DFT results

Crystal; Symmetry; Case; Method; Remark; Result; measured
WC-type niobium nitride; No. 187; -; SevenNet-0 (machine-learned potential); -; volume 11.1 Å³ per atom; volume 10.44 Å³/atom (diffraction)
orthorhombic RuFe₂; No. 69; (001) surface, film 6.2 angstroms in thickness; SevenNet-0 (machine-learned potential); -; surface energy 2.22 J/m²; -
TaNb2AsP2; Cm; S substituting for P (site 3 of 4), 1 in 12; GGA-PBEsol; -; calculated gap between filled and empty levels 0.000 eV; -
Ni; Fm-3m; (111) surface, 6.0 Å film; r²SCAN; doubtful: it includes the strain energy of another functional's geometry; surface energy 2.07 J/m²; Ni (Fm-3m): mean surface energy 2.28 J/m²
Na6Cl5Br; P2/m; neutral Na vacancy (site 4 of 4), 24-atom cell; GGA-PBE; -; "mean outward shift of the defect site's first shell of neighbours 0.036 Å; largest shift of a host atom 0.149 Å"; -
monoclinic zirconium titanate; No. 11; neutral O vacancy (site 1 of 4), 24-atom host supercell, chemical potentials taken from the elemental phases; GGA-PBE; doubtful: it includes the strain energy of another functional's geometry; formation energy 5.92 eV; -
rhombohedral Pb₂SSe; No. 160; (112̄0) surface, film 6.3 angstroms in thickness; HSE06@PBE; -; electron affinity 3.87 eV; -
orthorhombic FePtNi₂; No. 47; -; DFT-LDA; -; lowest optical phonon at the zone centre (negative if imaginary) 121.5 cm⁻¹; -
hexagonal NaGeN; No. 186; (112̄0) surface, film 9.3 angstroms in thickness; rVV10; -; electron affinity 2.39 eV; -
hexagonal hafnium nitride; No. 194; -; GGA-PBE; -; volume 11.7 Å³ per atom; HfN (Fm-3m): volume 11.53 Å³/atom (diffraction)
monoclinic SnGeBi₄Se₈; No. 8; free-standing 2D crystal, 1L; HSEsol; doubtful; electron affinity 5.78 eV; -
tetragonal Pb₂TeS; No. 123; -; DFT-LDA; -; bulk modulus 56 GPa; -
cubic Cs₂PtH₆; No. 225; (110) surface, film 12.5 angstroms in thickness; HSE06@PBE; -; electron affinity 1.17 eV; -
hexagonal cadmium sulfide; No. 194; (112̄0) surface, film 7.6 angstroms in thickness; vdW-DF-cx; doubtful: it includes the strain energy of another functional's geometry; surface energy 0.54 J/m²; -
monoclinic Ga₃As₂Sb; No. 9; (010) surface, film 7.1 angstroms in thickness; BLYP; -; calculated smallest direct gap 1.098 eV; -
NbSSe; P63mc; sheet, 1 layer; DFT-LDA; -; density of states within about 0.2 eV of the Fermi level 0.910 states/eV per atom; -
HgS; P63mc; As substituting for S (site 1 of 2), under +0.75% of biaxial strain in the (0001) plane, 1 in 16; MACE-MPA-0 (machine-learned potential); -; substitution energy 0.84 eV; -
CdZn; P-6m2; (11-20) surface, 8.7 Å film; GGA-PBE; -; density of states within about 0.2 eV of the Fermi level 0.409 states/eV per atom; -
ZrTiNb2N4; C2/m; (010) surface, 4.7 Å film; GGA-PBE; -; density of states within about 0.2 eV of the Fermi level 0.665 states/eV per atom; -
β-Ga2O3; C2/m; (110) surface, 12.0 Å film; GGA-PBE; -; distance between the film's outermost nuclei 11.39 Å; -
double perovskite Ba₂NaOsO₆; -; neutral H interstitial defect, 30-atom host supercell; GGA-PBE; -; largest shift of a host atom 0.563 Å; -
hcp palladium; -; neutral H interstitial defect, 36-atom host supercell; r²SCAN; doubtful; density of states within about 0.4 eV of the Fermi level 1.542 states/eV per atom; -
monoclinic K₄NaCl₅; No. 12; (100) surface, film 6.4 angstroms in thickness; DFT-LDA; -; calculated band gap 3.17 eV; -
Sn3SiGeC3; P3m1; sheet, 2 layers; rev-vdW-DF2; -; cleavage energy 0.53 J/m²; -